Calculated properties

In experiments on MoSe2 (P63/mmc), the formation enthalpy is -234.2 kJ/mol (powder, 298.15 K, fluorine-combustion calorimetry). Within r2SCANh, 2H-MoSe₂ is found to have a formation enthalpy of -0.77 eV atom⁻¹.
Within optB86b-vdW, gaspéite (NiCO₃) is found to have a theoretical bandgap energy of 1.56 eV.